ThO2 (Fm-3m): calculated and measured properties

### Poisson's ratio
| source | value | notes |
|---|---|---|
| RPBE | 0.3 | calculated |
| optB86b-vdW | 0.299 | calculated |
| r²SCAN | 0.297 | calculated |
| HSE | 0.293 | calculated |
| PBE0 | 0.293 | calculated |
| GGA-PBEsol | 0.297 | calculated |
| optB88-vdW | 0.299 | calculated |
| r2SCANh | 0.296 | calculated |
| BLYP | 0.298 | calculated |
| GGA-PBE | 0.298 | calculated |
| LAK | 0.3 | calculated |
| B3LYP | 0.293 | calculated |
| DFT-LDA | 0.296 | calculated |
| rVV10 | 0.298 | calculated |
| experiment | 0.297 | polycrystal, 298 K, resonance |

### Electronic dielectric constant
| source | value | notes |
|---|---|---|
| HSE06, on the structure from r2SCAN | 4.26 | calculated |
| r2SCAN+D3(BJ)-ATM | 4.512 | calculated |
| HSE | 4.27 | calculated |
| PBEsol+D3(BJ)-ATM | 4.914 | calculated |
| r²SCAN | 4.51 | calculated |
| an independent-particle absorption spectrum (r2SCAN, shifted to HSE06's gap), by independent particles | 4.17 | calculated |
| r2SCAN shifted to the HSE06 gap | 4.17 | calculated |
| GGA-PBEsol | 4.879 | calculated |
| HSE06, on the structure from r2SCAN+rVV10 | 4.27 | calculated |
| experiment | 4.3 | square of refractive index above lattice frequencies |
| experiment | 4.7 | 295 K, infrared ellipsometry |

### Shear modulus
| source | value | notes |
|---|---|---|
| GGA-PBEsol | 95.3 GPa | calculated |
| GGA-PBE | 87.4 GPa | calculated |
| optB86b-vdW | 91.8 GPa | calculated |
| PBE0 | 98 GPa | calculated |
| HSE | 98 GPa | calculated |
| r²SCAN | 94 GPa | calculated |
| DFT-LDA | 101 GPa | calculated |
| optB88-vdW | 89.8 GPa | calculated |
| SCAN | 97.1 GPa | calculated |
| BEEF-vdW | 83.3 GPa | calculated |
| r2SCAN0 | 101 GPa | calculated |
| vdW-DF2 | 80.3 GPa | calculated |
| MS2 | 95.4 GPa | calculated |
| AM05 | 94.1 GPa | calculated |
| experiment | 96.9 GPa | fluorite, 298 K, extrapolated to zero porosity |
| experiment | 98.07 GPa | ceramic, 303 K, porosity 1.7%, density 9530 kg/m3 |
| experiment | 94.2 GPa | thorianite, fluorite type |

### Lattice constant a
| source | value | notes |
|---|---|---|
| vdW-DF3-opt2 | 5.594 Å | calculated |
| GGA-PBE | 5.616 Å | calculated |
| PBE0 | 5.583 Å | calculated |
| DFT-LDA | 5.522 Å | calculated |
| optB86b-vdW | 5.594 Å | calculated |
| HSE | 5.58 Å | calculated |
| vdW-DF-cx | 5.577 Å | calculated |
| B3LYP | 5.642 Å | calculated |
| r²SCAN | 5.602 Å | calculated |
| AM05 | 5.566 Å | calculated |
| GGA-PBEsol | 5.557 Å | calculated |
| vdW-DF2 | 5.73 Å | calculated |
| BLYP | 5.681 Å | calculated |
| MS2 | 5.57 Å | calculated |
| experiment | 5.595 Å | thorianite, fluorite type |

### C11
| source | value | notes |
|---|---|---|
| r2SCANh | 381 GPa | calculated |
| optB88-vdW | 355 GPa | calculated |
| r²SCAN | 372 GPa | calculated |
| rev-vdW-DF2 | 358 GPa | calculated |
| SCAN | 376 GPa | calculated |
| PBE0 | 384 GPa | calculated |
| HSE | 384 GPa | calculated |
| BLYP | 336 GPa | calculated |
| vdW-DF3-opt2 | 360 GPa | calculated |
| GGA-PBE | 351 GPa | calculated |
| GGA-PBEsol | 371 GPa | calculated |
| revTPSS | 362 GPa | calculated |
| B3LYP | 365 GPa | calculated |
| vdW-DF2 | 324 GPa | calculated |
| experiment | 367 GPa | cubic, single crystal, 298 K |
| experiment | 377 GPa | fluorite, single crystal, 300 K, inelastic neutron scattering |

### Highest zone-center phonon (calculated without LO-TO splitting)
| source | value | notes |
|---|---|---|
| PBEsol+D3(BJ)-ATM | 459.1 cm⁻¹ | calculated |
| HSE | 459 cm⁻¹ | calculated |
| r²SCAN | 450.6 cm⁻¹ | calculated |
| GGA-PBEsol | 450.9 cm⁻¹ | calculated |
| PET-MAD-S 1.6 (machine-learned potential) | 443.8 cm⁻¹ | calculated |
| r2SCAN+D3(BJ)-ATM | 453.7 cm⁻¹ | calculated |
| experiment | 466 cm⁻¹ | by Raman spectroscopy, on a single crystal |
| experiment | 465.7 cm⁻¹ | Raman |

### C12
| source | value | notes |
|---|---|---|
| vdW-DF3-opt2 | 115 GPa | calculated |
| RPBE | 96.1 GPa | calculated |
| r2SCAN0 | 119 GPa | calculated |
| PBE0 | 115 GPa | calculated |
| GGA-PBE | 106 GPa | calculated |
| GGA-PBEsol | 119 GPa | calculated |
| BLYP | 95.7 GPa | calculated |
| LAK | 104 GPa | calculated |
| HSEsol | 124 GPa | calculated |
| DFT-LDA | 129 GPa | calculated |
| HSE | 115 GPa | calculated |
| MS2 | 118 GPa | calculated |
| r2SCAN+D4 | 116 GPa | calculated |
| r²SCAN | 114 GPa | calculated |
| experiment | 106 GPa | cubic, single crystal, 298 K |
| experiment | 111.6 GPa | fluorite, single crystal, 300 K, time-domain Brillouin scattering |

### Bulk modulus
| source | value | notes |
|---|---|---|
| SCAN | 203 GPa | calculated |
| GGA-PBE | 188 GPa | calculated |
| AM05 | 198 GPa | calculated |
| r2SCAN, Reuss's bound at 300 K | 193 GPa | calculated |
| RPA, on the r2SCAN structure | 207 GPa | calculated |
| LAK | 189 GPa | calculated |
| r2SCANh | 205 GPa | calculated |
| vdW-DF2 | 171 GPa | calculated |
| r2SCAN+D4 | 203 GPa | calculated |
| r²SCAN | 200 GPa | calculated |
| HSE | 204 GPa | calculated |
| PBE0 | 204 GPa | calculated |
| DFT-LDA | 215 GPa | calculated |
| RPBE | 177 GPa | calculated |
| experiment | 196 GPa | fluorite, 298 K |
| experiment | 193 GPa | fluorite, single crystal, from stiffness constants |
| experiment | 195.3 GPa | - |

### Volume
| source | value | notes |
|---|---|---|
| RPBE | 15.03 Å³/atom | calculated |
| DFT-LDA | 14.03 Å³/atom | calculated |
| GGA-PBE | 14.76 Å³/atom | calculated |
| HSE06+D3 | 14.19 Å³/atom | calculated |
| MS0 | 14.48 Å³/atom | calculated |
| HSE | 14.49 Å³/atom | calculated |
| vdW-DF2 | 15.68 Å³/atom | calculated |
| GGA-PBEsol | 14.33 Å³/atom | calculated |
| PET-MAD-S 1.6+D3(BJ) (machine-learned potential) | 14.54 Å³/atom | calculated |
| TPSS | 14.7 Å³/atom | calculated |
| r²SCAN | 14.65 Å³/atom | calculated |
| BEEF-vdW | 14.95 Å³/atom | calculated |
| PET-MAD-S 1.6 (machine-learned potential) | 14.66 Å³/atom | calculated |
| revPBE | 14.96 Å³/atom | calculated |
| experiment | 14.63 Å³/atom | diffraction |
| experiment | 14.57 Å³/atom | diffraction |

### Density
| source | value | notes |
|---|---|---|
| r²SCAN | 9.98 g/cm³ | calculated |
| HSE | 10.09 g/cm³ | calculated |
| r2SCAN+U | 9.98 g/cm³ | calculated |
| r2SCAN+rVV10 | 10.05 g/cm³ | calculated |
| experiment | 10 g/cm³ | face-centred cubic |
| experiment | 10.012 g/cm³ | thorianite, X-ray |